Simulation summary

compound; symmetry; functional; volume [Å³ per atom]; experiment
rhombohedral lanthanum manganite; -; PBEsol; 11.5; volume 11.80 Å³/atom (diffraction)
LaPdP; P63/mmc; r2SCAN; 21.1; -